First-principles data

At the DFT (PBE) level, rhombohedral bismuth vanadium tetraoxide (R3) shows a calculated Eg of 3.66 eV.

At the r2SCAN meta-GGA level, UPtAs (Cc) shows a calculated Eg of 0.00 eV.

At the r2SCAN+U+rVV10 level, monoclinic Tl3MoCl5 (P21/m) shows a calculated Eg of 2.99 eV.

At the HSE06 hybrid DFT level, tetragonal Zn4TlAs3 (P4/mmm) shows a calculated Eg of 0.24 eV.

At the r2SCAN+rVV10 level, cubic LuMgPtTl (F-43m) shows a calculated Eg of 0.00 eV.

According to r2SCAN meta-GGA, orthorhombic CrSeCl (Pmmn) has a calculated Eg of 0.52 eV.

At the HSE06 hybrid DFT level, monoclinic CoMoO(PO4) (C2/c) shows a calculated Eg of 2.05 eV.

At the r2SCAN+U level, orthorhombic Cs2NiO3 (Cmcm) shows a calculated Eg of 1.74 eV.

According to DFT (PBE), cubic Sc6AlSnB2 (Fm-3m) has a calculated Eg of 0.00 eV.

According to DFT (PBE), orthorhombic LaPtTe (Pnma) has a calculated Eg of 0.00 eV.

At the HSE06 hybrid DFT level, PbMoSe3 (Pma2) shows a calculated Eg of 0.93 eV.

According to r2SCAN meta-GGA, tetragonal Li2Ag2SiTe4 (I-42m) has a calculated Eg of 0.31 eV.

According to DD-RSH-CAM, orthorhombic NaCaBe2F7 (Pna21) has a calculated Eg of 14.82 eV.

At the DFT (PBE) level, antiperovskite Sc3TlC shows a calculated Eg of 0.00 eV.

At the r2SCAN+rVV10 level, rhombohedral rubidium tribromide (R-3m) shows a calculated Eg of 2.16 eV.

At the HSE06 hybrid DFT level, monoclinic Na3BiO4 (C2/m) shows a calculated Eg of 2.56 eV. As measured, Na3BiO4 (monoclinic, P2/c) has a band gap of 2.61 eV (powder).

At the r2SCAN+U level, tetragonal Cs7Fe2F11 (I4/mmm) shows a calculated Eg of 3.08 eV.

According to HSE06 hybrid DFT, Tl2PdBr5Cl (I4) has a calculated Eg of 1.18 eV.

At the HSE06 hybrid DFT level, PbSiO3 (Pcca) shows a calculated Eg of 4.42 eV.

According to HSE06 hybrid DFT, orthorhombic CaYCuS3 (Cmcm) has a calculated Eg of 2.08 eV.

At the HSE06 hybrid DFT level, trigonal sodium hexachlorozirconate(IV) (P321) shows a calculated Eg of 4.97 eV.

At the r2SCAN meta-GGA level, orthorhombic Cs2RbHgF5 (Pmm2) shows a calculated Eg of 2.44 eV.

At the HSE06 hybrid DFT level, orthorhombic Ra2CuAlS4 (Fddd) shows a calculated Eg of 3.28 eV.

According to DD-RSH-CAM with spin-orbit coupling, Ba2SiS4 (Pnma) has a calculated Eg of 4.75 eV.